Computed values

Task: estimate the DFT (PBEsol) result for cubic LaOF (lanthanum oxyfluoride) (space group F-43m).
Answer: lowest optical phonon at the zone centre (negative if imaginary) 236.4 cm⁻¹, mean electronic relative permittivity 3.819, long-wavelength refractive index (mean over directions) 1.954 and birefringence (extraordinary less ordinary index) 0.000

Q: What does DFT (r2SCAN) give for B2 ZnPd (space group Pm-3m)?
A: The volume is 14.0 Å³/atom.
In the lab, ZnPd (P4/mmm) shows a volume of 14.06 Å³/atom (diffraction).

Task: estimate the MACE-MPA-0 (machine-learned potential) result for tetragonal ZrHfO4 (space group P4/mmm) (remark: without LO-TO splitting).
Answer: top optical phonon 662 cm-1

Task: estimate the PBE+U result for Ag4MnSeO6 (space group C2/c).
Answer: net moment 0.00 μB/atom

Q: What does PBE+D3(BJ) give for monoclinic W2V2S5Te3 (space group Cm)?
A: The density of states within about 0.4 eV of the Fermi level is 0.472 states/eV per atom.

Q: What does PBE+D3(BJ) give for trigonal WMo2ReS8 (space group P3m1) ([1-100], [11-20] shear strain component = +1.5%)?
A: The mean distance to the nearest neighbour is 2.395 Å, the shortest distance from S to its first shell of neighbours is 2.389 Å and the longest distance from S to its first shell of neighbours is 2.413 Å.

Q: What does DFT (PBEsol) give for BaCdF4 (space group R-3m)?
A: The bulk modulus is 79 GPa.

Task: estimate the MACE-MPA-0 (machine-learned potential) result for monoclinic Zn4SSeTe2 (space group Pm) (at p = 1.5 GPa).
Answer: volume 24.9 Å³/atom

Task: estimate the CHGNet 0.3.0 (machine-learned potential) result for Rb2GeSe3 (space group C2/m) (-1.6% uniaxial strain along [001]).
Answer: volume 36.6 Å³/atom
In the lab, unstrained Rb2GeSe3 (C2/m) shows a volume of 33.99 Å³/atom (diffraction).

Task: estimate the HSE06@PBE result for rhombohedral ZnSiN2 (zinc silicon nitride) (space group R3m).
Answer: calculated smallest direct gap 2.026 eV

Task: estimate the DFT (r2SCAN) result for monoclinic ZrTi3Ge4Si4 (space group C2) (+0.5% strain applied along the [001] axis).
Answer: density of states within about 0.4 eV of the Fermi level 0.344 states/eV per atom, energy relative to the unstrained cell 0.356 meV/atom and uniaxial stress, positive in tension 1.555 GPa

Q: What does HSE06@PBE give for a free-standing 2D crystal of MoO3 (molybdenum trioxide) (biaxially strained in plane by -1%)?
A: The electron affinity is 6.22 eV.